First-principles data

At the r2SCAN level, NbWC (P4/nmm) shows a length of lattice vector a of 3.211 angstrom, a cell parameter along the c axis of 7.626 angstrom, a ρ_calc of 12.20 g/cm³ and an average nearest-neighbour interatomic distance of 2.101 angstrom.
As measured, BaO2 (I4/mmm) has a = 5.351 Å (tetragonal) and a density of 5.43 g/cm³ (tetragonal). According to r2SCAN, tetragonal BaO₂ (I4/mmm) has a length of lattice vector a of 3.809 angstrom, a ρ_calc of 5.651 g/cm³, an average nearest-neighbour interatomic distance of 1.889 angstrom, a shortest O nearest-neighbour distance of 1.492 angstrom and a longest O bond length in the first coordination shell of 1.492 angstrom.
According to PBEsol, KBr₂ (C2/m) (+3% biaxial strain in the (100) plane) has a length of lattice vector a of 8.423 angstrom, a lattice parameter b of 5.053 angstrom, a cell parameter along the c axis of 12.34 angstrom, a ρ_calc of 2.678 g/cm³, an average nearest-neighbour interatomic distance of 2.908 angstrom and a shortest K nearest-neighbour distance of 3.235 angstrom.
Experimentally, Ni3In2Se2 (R-3m) at ambient pressure has a = 5.43, c = 14.24 Å (295 K, powder XRD). At the r2SCAN level, shandite-type Ni₃In₂Se₂ (at 16 GPa) shows a length of lattice vector a of 5.164 angstrom, a cell parameter along the c axis of 13.61 angstrom, a ρ_calc of 8.937 g/cm³, an average nearest-neighbour interatomic distance of 2.353 angstrom, a shortest Se nearest-neighbour distance of 2.235 angstrom and a longest Se bond length in the first coordination shell of 2.235 angstrom.
At the r2SCAN+D3(BJ) level, HfPtSe₃Te (P3m1) (+1.5% biaxial strain in the (0001) plane) shows a length of lattice vector a of 3.857 angstrom, a cell parameter along the c axis of 11.80 angstrom, a ρ_calc of 8.057 g/cm³, an average nearest-neighbour interatomic distance of 2.641 angstrom, a shortest Pt nearest-neighbour distance of 2.572 angstrom and a longest Pt bond length in the first coordination shell of 2.631 angstrom.
At the HSE06 level, Cu2ZnBr4 (P-42m) (at 3 GPa) shows a length of lattice vector a of 5.546 angstrom, a cell parameter along the c axis of 5.431 angstrom, a ρ_calc of 5.090 g/cm³, an average nearest-neighbour interatomic distance of 2.415 angstrom, a shortest Br nearest-neighbour distance of 2.410 angstrom and a longest Br bond length in the first coordination shell of 2.430 angstrom.
At the r2SCAN level, H4PF (P-43m) shows a length of lattice vector a of 3.742 angstrom, a ρ_calc of 1.711 g/cm³, an average nearest-neighbour interatomic distance of 1.488 angstrom and an average nearest-neighbor distance around P (CN = 4) of 1.422 angstrom.
Experimentally, AuI (P42/ncm) has a density of 8.25 g/cm³ (293 K, pycnometry). According to rVV10, AuI (C2/m) has a length of lattice vector a of 7.688 angstrom, a lattice parameter b of 5.902 angstrom, a cell parameter along the c axis of 6.379 angstrom, a ρ_calc of 7.519 g/cm³, an average nearest-neighbour interatomic distance of 2.668 angstrom and an angle between the a and c axes of the conventional cell of 98.75 degrees.